Compound; Space group; System; Theory; Remark; Result; observed
tetragonal Zr2PdCu2; I4/mmm, tetragonal; -; AM05; doubtful: it includes the strain energy of another functional's geometry; formation energy -0.3 eV/atom; -
trigonal TaMo3Se7Te; P3m1, trigonal; -; LDA; -; near-Fermi-level density of states (DOS, window half-width ≈ 0.4 eV) 0.243 states/eV per atom; -
trigonal silver thioaluminate; P3m1, trigonal; -0.5% biaxial strain in the (10-10) plane; HSE06; -; "unit-cell parameter c 6.824 Å; theoretical density 4.520 g cm⁻³; average distance from each atom to its closest neighbor 2.405 Å; min. S–1NN distance 2.372 Å; d_max from S to its first coordination shell 2.713 Å; strain component in the direction normal to (10-10) 0.390 %"; "unstrained AgAlS2 (chalcopyrite, I-42d): density = 3.94 g/cm³; unstrained AgAlS2 (P3m1): a = 3.5, c = 6.84 Å (diffraction)"
monoclinic KLaTi2O6; C2/m, monoclinic; +2% uniaxial strain along [010]; PBEsol; -; "lowest zone-center optical phonon frequency (negative if imaginary) 27.62 cm⁻¹; mean electronic dielectric constant ε∞ 3.746; directionally averaged long-wavelength refractive index 1.935"; -
hexagonal ZrNi2Sn; P63/mmc, hexagonal; -; SCAN; -; formation energy -0.6 eV/atom; -
rhombohedral RbBrCl2; R-3m, rhombohedral; -; r²SCAN; -; "lowest zone-center optical phonon frequency (negative if imaginary) 58.85 cm⁻¹; mean electronic dielectric constant ε∞ 3.152; directionally averaged long-wavelength refractive index 1.775; birefringence n∥ − n⊥ relative to the optic axis 0.581"; -
orthorhombic Y2Zn2NiPtGe4; C222, orthorhombic; -; PBEsol; -; "near-Fermi-level density of states (DOS, window half-width ≈ 0.4 eV) 0.230 states/eV per atom; G_VRH 53.02 GPa; E_VRH 138.2 GPa; highest Γ-point phonon frequency of the simulation cell 284.3 cm⁻¹; mixing enthalpy with respect to I-4m2 YZnNiGe2 and I-4m2 YZnPtGe2 -4.886 meV per atom; Hill-averaged Poisson ratio 0.303"; -
MnP-type WP; Pnma; +4.5% biaxial strain in the (001) plane; r²SCAN; -; "a 5.995 Å; b 3.413 Å; unit-cell parameter c 5.994 Å; theoretical density 11.63 g cm⁻³; average distance from each atom to its closest neighbor 2.474 Å; min. W–1NN distance 2.474 Å"; "WP (MnP-type orthorhombic, Pnma): a = 5.722, b = 3.243, c = 6.211 Å (300 K, Pnma setting, powder X-ray diffraction, on the paper's own axes); unstrained WP (MnP type, Pnma): density = 12.06 g/cm³ (direct density measurement)"
rhombohedral LaCuSeTe; R-3m, rhombohedral; -; PBEsol; without LO-TO splitting; highest-frequency Γ mode without LO–TO splitting 187 cm⁻¹; -
tetragonal TaVSn2; I4mm, tetragonal; at 3 GPa; r2SCAN+rVV10+SOC; -; "near-Fermi-level density of states (DOS, window half-width ≈ 0.2 eV) 0.773 states/eV per atom; Fermi-surface average of vF 3.152 10⁵ m/s"; -
tetragonal dilithium oxide; P42/mnm, tetragonal; +1% biaxial strain in the (001) plane; HSEsol; -; theoretical minimum direct band gap 4.925 eV; -
tetragonal SnPbTi2O6; I4mm, tetragonal; -; PBEsol; doubtful: two programs disagree under PBEsol; "isotropically averaged linear thermal expansion coefficient (TEC) at 300 K 6.592 ppm/K; Grüneisen parameter at 300 K 0.312"; -
Ba2SrRuSe6; I4/m; -; SevenNet-l3i5 (machine-learned potential); -; average volume per atom 29 Å^3/atom; -
tetragonal SrAl2Te4; I422, tetragonal; -; TPSS; doubtful: it includes the strain energy of another functional's geometry; formation energy -0.9 eV/atom; -
monoclinic Cs2ThPbSeS3; Pm, monoclinic; -; r²SCAN; -; average volume per atom 33 Å^3/atom; -
rhombohedral Sr3Bi2O8; R-3m, rhombohedral; -; vdW-DF2; -; formation energy -2.0 eV/atom; -